Compound	Symmetry	System	Theory	Remark	Result	lab value
Cu$_{2}$La	P6/mmm	at 1 GPa	DFT-PBEsol	-	near-Fermi-level density of states (DOS, window half-width ≈ 0.2 eV) 0.580 states/eV per atom; mean carrier speed at the Fermi energy 5.470 10⁵ m/s	-
TiHfSr$_{2}$O$_{6}$	I4/m	-	DFT (r2SCAN)	-	E$_{form}$ -3.60 eV/atom	-
ZnY$_{2}$O$_{4}$	R3m	-4.5% biaxial strain in the (11-20) plane	DFT-PBE	-	length of lattice vector a 3.586 Å; c lattice constant 25.53 Å; theoretical density 5.146 g/cm³; mean NN distance 2.088 Å; smallest first-neighbour distance of yttrium 2.129 Å; longest Y–neighbour distance in the first coordination sphere 2.479 Å	-
Au$_{7}$LiO$_{4}$	C2/m	-	DFT-PBE	-	calculated minimum direct energy gap 0.376 eV	-
MgGeN2	P-6m2	-	PET-OMat-S (machine-learned potential)	-	softest optical mode frequency at q = 0 (negative if unstable) -81.58 cm-1	-
Hf$_{2}$N$_{2}$O	C2/c	-3% biaxial strain in the (001) plane	SevenNet-0 (machine-learned potential)	-	energy relative to the unstrained structure 25.18 meV atom⁻¹; avg. in-plane stress (+ = tension) -10.61 GPa	-
siderite (ferrous carbonate)	R-3c	-1.5% uniaxial strain along [1-100]	DFT (r2SCAN)	-	cell volume per atom 9.5 A^3/atom	unstrained FeCO3 (R-3c): volume = 9.76 Å³/atom (diffraction)
Mg$_{2}$PBr	R3m	-1% biaxial strain in the (11-20) plane	GW (G0W0@PBE)	-	calculated band gap 1.30 eV	-
GeSiO$_{4}$	P2$_{1}$	-0.5% biaxial strain in the (001) plane	DFT-PBEsol	-	length of lattice vector a 4.968 Å; cell parameter along the b axis 5.008 Å; c lattice constant 7.038 Å; theoretical density 3.124 g/cm³; mean NN distance 1.665 Å; smallest first-neighbour distance of germanium 1.743 Å	-
hexagonal GST-147	P-3m1	+1% biaxial strain in the (0001) plane, other dimensions held	rev-vdW-DF2	-	mean NN distance 3.047 Å; smallest first-neighbour distance of germanium 3.022 Å; longest Ge–neighbour distance in the first coordination sphere 3.022 Å	-
ZrAlN$_{2}$	R-3m	-	PET-MAD-S 1.6 (machine-learned potential)	-	isotropic shear modulus μ (Hill approximation) 146.2 GPa; Hill-averaged Young's modulus 364.4 GPa; elastic stiffness c11 438.2 GPa; elastic stiffness c12 169.6 GPa; elastic stiffness c13 95.56 GPa; elastic stiffness c33 555.1 GPa	-
NbYMg$_{2}$O$_{6}$	Cc	-	MACE-MPA-0 (machine-learned potential)	-	softest optical mode frequency at q = 0 (negative if unstable) 94.62 cm-1	-
silver arsenide (Ag$_{3}$As)	Pmm2	+2% biaxial strain in the (001) plane, other dimensions held	PET-MAD-S 1.6 (machine-learned potential)	-	energy relative to the unstrained structure 8.339 meV atom⁻¹; avg. in-plane stress (+ = tension) 3.632 GPa	-
Co2ZrSi2	I4/mmm	-	DFT-PBEsol	-	cell volume per atom 13.2 A^3/atom	-
Sr2CuTeO6	I4/mmm	on the lattice of Ba2CuTeO6	DFT-PBE	-	magnetic moment per atom 0.10 μB per atom	-
Cu$_{4}$NBr	P-43m	-	DFT-PBE	-	calculated minimum direct energy gap 0.915 eV	-
Sc	R-3m	-	SCAN	doubtful: it includes the strain energy of another functional's geometry	structural energy difference ΔE relative to the hcp phase 18.84 meV atom⁻¹	-
MoHfS$_{4}$	Pm	+1% biaxial strain in the (001) plane	DFT-PBE	-	calculated band gap 0.00 eV	-
Ru2RhAl	P2/m	at 5 GPa	DFT-PBEsol	-	near-Fermi-level density of states (DOS, window half-width ≈ 0.2 eV) 1.006 states/eV per atom; mean carrier speed at the Fermi energy 3.550 10⁵ m/s	-
BiNiSrBaO$_{6}$	F-43m	-	DFT-PBEsol	doubtful	near-Fermi-level density of states (DOS, window half-width ≈ 0.2 eV) 0.298 states/eV per atom	-
NiAs-type ScTe	P63/mmc	-	DFT-PBE	-	near-Fermi-level density of states (DOS, window half-width ≈ 0.2 eV) 0.786 states/eV per atom; mean carrier speed at the Fermi energy 3.407 10⁵ m/s	-
Hf$_{2}$PbSrO$_{6}$	Pmm2	-	DFT-PBE	-	average electron effective mass 1.07 m0	-
nickel germanide (NiGe)	Pm-3m	-	DFT-PBE	-	cell volume per atom 13.2 A^3/atom	NiGe (Pnma): volume = 13.40 Å³/atom (diffraction)
8H-zinc sulphide	P6$_{3}$mc	-0.5% biaxial strain in the (10-10) plane	SevenNet-l3i5+D3(BJ) (machine-learned potential)	-	energy relative to the unstrained structure 0.388 meV atom⁻¹; avg. in-plane stress (+ = tension) -0.629 GPa	-